* fct PtFe: TPSS net spin moment 0.00 μ_B/atom; vs observed: net moment 1.7 μB/atom
* trigonal Pb₂Si₃C₅ (P3m1, trigonal): PET-OMat-S (machine-learned potential) lowest Γ-point phonon frequency excluding acoustic modes (imaginary reported as negative) 47.78 cm^-1